Calculated properties

[r2SCAN+rVV10] Tl3BO3 [P63/m]: G-modulus = 14 GPa, elastic modulus (E) = 36 GPa
[r²SCAN] TcFe4(001) slab [Fmmm]: work function = 4.65 eV
[HSE06] K3Tl(TeO3)2 [P-3]: calculated minimum vertical gap between the valence and conduction bands = 4.12 eV, calculated fundamental gap including spin–orbit effects = 3.44 eV
[r²SCAN] Cd4BeSe5 [I-4]: formation energy per atom = -0.78 eV/atom
[r²SCAN] elpasolite Cs2NaYF6 [Fm-3m]: G-modulus = 21 GPa, elastic modulus (E) = 53 GPa
[r2SCAN+rVV10] NaH2AsO4·H2O [P21/m]: bulk modulus K = 37 GPa
[r2SCAN+rVV10] LaGaBi2 [P6/mmm]: mean atomic volume = 29.2 Å³ per atom [lab value: volume = 29.10 Å³/atom (295 K, diffraction)]
[PBEsol] Ta3Al2C [P4132]: mean atomic volume = 14.5 Å³ per atom
[r²SCAN] β-sodium gallate: DOS effective mass of electrons mde = 0.37 m0, valence-band DOS effective mass = 4.51 m0, closest approach in energy of the next band to the lowest conduction band in the vicinity of the CBM = 3.38 eV, lightest principal electron mass = 0.36 m0, m*e along the heaviest axis = 0.39 m0, absolute CBM offset between spin channels = 0.00 eV
[r2SCAN+U (on a learned potential's structures, which DFT didn't relax again where its forces were small, with any size correction from that potential's own relaxations)] Na3Cu2FeO6 [C2/m], ion: Na, by: vacancy, directions: 1 (remark: here with no correction for the supercell's size): migration energy for vacancy-mediated Na diffusion along the most favorable pathway = 0.82 eV
[r2SCANh] PbIn7Ga24N32 [P-43m]: formation energy per atom = -0.43 eV/atom
[r²SCAN] Heusler ScPd2Sn: mean atomic volume = 17.5 Å³ per atom [lab value: volume = 17.19 Å³/atom (diffraction)]
[r2SCAN+rVV10] Sb2TeSe2 [R-3m]: mean atomic volume = 29.0 Å³ per atom [lab value: Sb2TeSe2 (R3m): volume = 28.79 Å³/atom (diffraction)]
[r2SCAN+rVV10] Bi2GeS4 [R-3m]: net magnetic moment μ = 0.00 μB per atom
[r²SCAN] Sr4BiNbV6O22 [P1] (remark: the magnetic order is undecided): net magnetic moment μ = 0.06 μB per atom
[r²SCAN] ScPtSi2(100) slab [Pnma]: surface energy σ = 1.59 J/m²
[r²SCAN] Ni2Pt [I41/amd]: calculated density = 14.04 g cm⁻³, decomposition energy (negative if stable) = 5 meV atom⁻¹, atomisation energy per atom = 5.09 eV/atom, density of states at the Fermi level = 1.20 per eV per atom
[r²SCAN] Li2ScIn2 [I4/mmm]: calculated density = 4.84 g cm⁻³, decomposition energy (negative if stable) = 23 meV atom⁻¹, atomisation energy per atom = 2.81 eV/atom, density of states at the Fermi level = 0.38 per eV per atom
[r2SCAN+rVV10] Be2SnSiP4 [I-4]: net magnetic moment μ = 0.00 μB per atom
[r²SCAN] La3FeO6 [Cmc21]: maximum local magnetic moment = 3.62 μ_B, magnetic polarization J = 0.37 T, energy of the lowest non-ferromagnetic order relative to the ferromagnetic state = 1 meV per magnetic atom
[HSE06] TlBO3 [R-3c]: net magnetic moment μ = 0.00 μB per atom
[HSEsol] Sn2GeSi [I-42d]: formation energy per atom = 0.09 eV/atom
[r2SCAN+rVV10] Sc3TaN4 [Cmmm] (remark: 100% if the elements aren't told apart): Wulff area fraction of the main facet family = 67 %
[r²SCAN] NbGe [P213]: fluorine adsorption energy calculated with the r²SCAN functional = -1.752 eV